Calculations on the (010) surface of AuCoS2 (space group P2/c) (16.6 Å film) with DFT-HSE06 yield a computed bandgap energy of 0.68 eV. Calculations on the La2Ru2Al (100) surface (space group Immm, No. 71) (thickness t = 8.0 Å) with rev-vdW-DF2 yield a computed bandgap energy of 0.00 eV. With DFT-HSE06, we obtain for the BaMg2Ag4Zn (11-20) surface (space group R-3m, No. 166) (thickness t = 4.6 Å) a computed bandgap energy of 0.00 eV. With rVV10, we obtain for Sc6IrTe2 (space group P-62m, No. 189) a computed bandgap energy of 0.00 eV. With HSEsol, we obtain for the (10-11) surface of MgAgCl3 (space group R-3) (10.7 Å film) a computed bandgap energy of 4.48 eV. With DFT-HSE06, we obtain for the GaAl2P3 (10-10) surface (space group P31m, No. 157) (thickness t = 5.8 Å) a computed bandgap energy of 1.96 eV. Calculations on the Cs4TeHI (100) surface (space group I4mm, No. 107) (thickness t = 5.6 Å) with DFT-HSE06 yield a computed bandgap energy of 2.43 eV. With HSE03, we obtain for the URh2Ge2 (100) surface (space group P4/nmm, No. 129) (thickness t = 6.2 Å) (remark: not the ground state) a computed bandgap energy of 0.00 eV. Measurements on bulk URh2Ge2 (phase not stated) find a band gap of 0 eV (a metal, no gap). Calculations on the Ag2V3S6Te (10-10) surface (space group P-62m, No. 189) (thickness t = 14.1 Å) with DFT (LDA) yield a computed bandgap energy of 0.00 eV. With DFT-PBEsol, we obtain for the PrPdGa (010) surface (space group Pnma, No. 62) (thickness t = 4.5 Å) a computed bandgap energy of 0.00 eV. Calculations on In5GaTeSe5 (space group Cm, No. 8) with HSE06+D3 yield a computed bandgap energy of 1.17 eV. Calculations on Al2W5 (space group R-3m) with DFT-HSE06 yield a computed bandgap energy of 0.00 eV. With HISS, we obtain for the CaAgF3 (11-20) surface (space group R3c, No. 161) (thickness t = 5.9 Å) a computed bandgap energy of 5.27 eV. Calculations on TiNbCo2Cu (space group Pmc21, No. 26) with DFT (LDA) yield a computed bandgap energy of 0.00 eV. With DFT-r2SCAN, we obtain for CsRbMnI6 (space group F-43m, No. 216) a computed bandgap energy of 0.00 eV. With HSEsol, we obtain for the MnNi2 (001) surface (space group I41/amd, No. 141) (thickness t = 21.5 Å) a computed bandgap energy of 0.00 eV. Calculations on the BaCaAu2As2 (11-20) surface (space group P-3m1, No. 164) (thickness t = 6.7 Å) with HSEsol+SOC yield a computed bandgap energy of 0.16 eV. With HSE12s, we obtain for Ti2V3Mo2 (space group C2/m, No. 12) a computed bandgap energy of 0.00 eV. With HISS, we obtain for a thin film exposing the (100) face of Mg2LaZn2 (roughly 9 angstroms thick, using the ordered phase's crystallographic axes, outermost lanthanum atoms replaced by scandium) a computed bandgap energy of 0.00 eV. Calculations on Co4NiCu (space group P3m1, No. 156) with SOGGA yield a computed bandgap energy of 0.00 eV. Calculations on the (100) surface of Co2PtNi (space group I4/mmm) (7.2 Å film) with DFT-HSE06 yield a computed bandgap energy of 0.00 eV. Calculations on SrBe2PAs (space group I4mm, No. 107) with DFT-HSE06 yield a computed bandgap energy of 1.29 eV. Calculations on the Ti3Pt2NiGe3 (010) surface (space group Imm2, No. 44) (thickness t = 12.3 Å) with DFT-PBEsol (remark: doubtful: so small a gap may close between the k-points) yield a computed bandgap energy of 0.04 eV. Calculations on a (0001) slab of beryllium oxide (BeO) (space group P63/m, No. 176) (thickness t = 4.1 Å) with DFT-HSE06 yield a computed bandgap energy of 6.96 eV. As measured, bulk BeO (wurtzite, P63mc) has a band gap of 10.6 eV.